Calculated properties

Q: What does DFT-PBE give for lithium calcium silicate [I-42m] (pressure: 2.5 GPa)?
A: The theoretical smallest direct gap is 6.208 eV.

Q: What does revPBE give for FeCa3N3 [P6_3/m] (under biaxial strain of +1% in the (0001) plane)?
A: The density of states within about 0.4 eV of the Fermi level is 0.282 states/eV per atom and the largest spin moment on one atom is 1.612 μB.

Task: estimate the GFN1-xTB (tight binding) result for Ge2Si [P3m1] (remark: doubtful: the gap is so narrow that the bands may be inverted).
Answer: mean electron effective mass 0.33 electron masses

Task: estimate the PBE+D3(BJ) result for CdCsF2I [Pmmm] (under biaxial strain of +1% in the (001) plane).
Answer: volume 27.6 Å³ per atom

Measurements on Li2CuO2 (Immm) find a volume of 9.85 Å³/atom (diffraction).
Task: estimate the PET-OMat-S (machine-learned potential) result for lithium cuprate [Immm].
Answer: volume 10.0 Å³ per atom

Q: What does DFT (LDA) give for In3Sb2As [I-4m2]?
A: The formation energy is -0.12 eV per atom.

Task: estimate the DFT-PBE result for ordered Sn0.1Ge0.1Si0.8 [R3m].
Answer: lattice constant a 3.964 Å, lattice constant c 48.68 Å, density 3.128 g/cm³, mean distance to the nearest neighbour 2.393 Å, shortest distance from Sn to its first shell of neighbours 2.515 Å and longest distance from Sn to its first shell of neighbours 2.615 Å

Q: What does DFT-PBE give for wurtzite indium arsenide [P6_3mc] (in the unit cell of InP)?
A: The mean distance to the nearest neighbour is 2.578 Å and the mean distance from the As site to its 4 nearest neighbours is 2.580 Å.

Task: estimate the EAM (force field) result for Ag2Mg [Fd-3m].
Answer: shear modulus (Hill average) 27.38 GPa, Young's modulus (Hill average) 73.58 GPa, elastic constant C11 105.9 GPa, elastic constant C12 64.86 GPa, elastic constant C44 33.20 GPa and Poisson's ratio (Hill average) 0.344

Task: estimate the PBE+D3 result for Sn [Pm-3m] (remark: doubtful).
Answer: density of states within about 0.4 eV of the Fermi level 0.576 states/eV per atom

Task: estimate the DFT-PBE result for lanthanum scandate [P3m1].
Answer: formation energy -3.35 eV per atom

Experimentally, unstrained Cu2O (Pn-3m) has a volume of 12.97 Å³/atom (diffraction).
Q: What does PBEsol+D3(BJ) give for copper(I) oxide [Pn-3m] (under biaxial strain of +1.2% in the (001) plane)?
A: The volume is 12.3 Å³ per atom.